Computed values

Calculations on tetragonal Ca2TiVO6 (space group P4/mmm, No. 123) with PBEsol yield a cell length a of 3.796 angstrom, a c of 7.614 angstrom, a ρ_calc of 4.161 g/cc and an average nearest-neighbour interatomic distance of 2.048 angstrom.
Calculations on MnP4 (space group I4/mmm) (started as I4/mmm) with PBEsol (remark: not the ground state) yield a cell length a of 5.365 angstrom, a c of 4.951 angstrom, a ρ_calc of 4.168 g/cc, an average nearest-neighbour interatomic distance of 2.211 angstrom and a d_min(Mn–any atom) of 2.211 angstrom. Experimentally, MnP4 (monoclinic 8-layer (8L), C2/c) has a density of 4.082 g/cm³ (298 K, X-ray density).
Calculations on cubic Gd2O3 with PBEsol yield a cell length a of 10.72 angstrom, a ρ_calc of 7.816 g/cc, an average nearest-neighbour interatomic distance of 2.280 angstrom and a d_min(Gd–any atom) of 2.277 angstrom. In the lab, it shows a = 10.813 Å and a density of 7.41 g/cm³ (288 to 298 K).
With PBE, we obtain for CoPtCu6 (space group P-6m2) (+0.75% biaxial strain in the (0001) plane) a cell length a of 5.252 angstrom, a c of 4.213 angstrom, a ρ_calc of 10.48 g/cc, an average nearest-neighbour interatomic distance of 2.583 angstrom, a minimum first-shell distance around Pt of 2.616 angstrom and a longest Pt bond length in the first coordination shell of 2.626 angstrom.
With r2SCAN, we obtain for monoclinic TiWO5 (space group Pm, No. 6) (biaxially strained by +1% in the (001) plane) a cell length a of 6.205 angstrom, a unit-cell edge length b of 3.745 angstrom, a c of 7.311 angstrom, a ρ_calc of 6.100 g/cc, an average nearest-neighbour interatomic distance of 1.867 angstrom and a minimum first-shell distance around Ti of 1.877 angstrom.
With rev-vdW-DF2, we obtain for PbSnZnTe3 (space group P3m1) a cell length a of 4.373 angstrom, a c of 10.96 angstrom, a ρ_calc of 7.084 g/cc and an average nearest-neighbour interatomic distance of 3.008 angstrom.
Calculations on In4N3As (space group Amm2) (-1% biaxial strain in the (010) plane) with PBE yield a cell length a of 3.672 angstrom, a unit-cell edge length b of 7.687 angstrom, a c of 10.69 angstrom, a ρ_calc of 6.341 g/cc, an average nearest-neighbour interatomic distance of 2.252 angstrom and a minimum first-shell distance around As of 2.528 angstrom.
With PBEsol, we obtain for tetragonal La3FeAl2O9 (space group P4/mmm, No. 123) (ε_[001] = -2%, uniaxial) a cell length a of 3.805 angstrom, a c of 11.19 angstrom, a ρ_calc of 6.874 g/cc, an average nearest-neighbour interatomic distance of 2.035 angstrom, a minimum first-shell distance around Fe of 1.899 angstrom and a longest Fe bond length in the first coordination shell of 1.903 angstrom.
With PBE, we obtain for tetragonal Cs2LiAlI6 (space group P4/mmm, No. 123) a cell length a of 5.882 angstrom, a c of 12.12 angstrom, a ρ_calc of 4.201 g/cc and an average nearest-neighbour interatomic distance of 3.056 angstrom.
With PBEsol, we obtain for Sr2CoVO6 (space group P4/mmm) (at 4 GPa) a cell length a of 3.785 angstrom, a c of 7.471 angstrom, a ρ_calc of 5.913 g/cc, an average nearest-neighbour interatomic distance of 2.014 angstrom and an avg. NN distance at the Co site (6 neighbors) of 1.898 angstrom.
With PBE, we obtain for orthorhombic CdZn3 (space group Pmm2, No. 25) (ε_[010] = -1.6%, uniaxial) a cell length a of 2.984 angstrom, a unit-cell edge length b of 4.272 angstrom, a c of 5.411 angstrom, a ρ_calc of 7.428 g/cc, an average nearest-neighbour interatomic distance of 2.731 angstrom and a minimum first-shell distance around Zn of 2.686 angstrom.
With r2SCAN, we obtain for Pt2Mo-type VNi2 (space group Immm, No. 71) (ε_[100] = +1%, uniaxial) a cell length a of 2.528 angstrom, a unit-cell edge length b of 3.502 angstrom, a c of 7.549 angstrom, a ρ_calc of 8.367 g/cc, an average nearest-neighbour interatomic distance of 2.495 angstrom and a minimum first-shell distance around Ni of 2.490 angstrom. In experiments on VNi2 (Immm), a = 2.559, b = 3.549, c = 7.641 Å (diffraction, on the paper's own axes).
With PBEsol, we obtain for orthorhombic TaNbW2Mo2 (space group Amm2, No. 38) (ε_[010] = -2%, uniaxial) a cell length a of 3.192 angstrom, a unit-cell edge length b of 4.428 angstrom, a c of 13.58 angstrom, a ρ_calc of 14.42 g/cc, an average nearest-neighbour interatomic distance of 2.720 angstrom and a minimum first-shell distance around Ta of 2.730 angstrom.
Calculations on orthorhombic TaNbP2 (space group Imm2, No. 44) (biaxially strained by +2.4% in the (010) plane) with PBE yield a cell length a of 3.413 angstrom, a unit-cell edge length b of 3.282 angstrom, a c of 11.70 angstrom, a ρ_calc of 8.511 g/cc, an average nearest-neighbour interatomic distance of 2.557 angstrom and a minimum first-shell distance around Ta of 2.552 angstrom.
With PBE, we obtain for monoclinic Pt2Pd2GeSi3 (space group Pm, No. 6) (biaxially strained by +1% in the (001) plane) a cell length a of 5.749 angstrom, a unit-cell edge length b of 3.623 angstrom, a c of 6.056 angstrom, a ρ_calc of 10.00 g/cc, an average nearest-neighbour interatomic distance of 2.455 angstrom and a minimum first-shell distance around Si of 2.418 angstrom.
Calculations on monoclinic Pt5AgCu3Al3 (space group P2/m, No. 10) (biaxially strained by -3% in the (100) plane) with PBEsol yield a cell length a of 5.710 angstrom, a unit-cell edge length b of 3.456 angstrom, a c of 8.483 angstrom, a ρ_calc of 13.99 g/cc, an average nearest-neighbour interatomic distance of 2.574 angstrom and a minimum first-shell distance around Ag of 2.567 angstrom.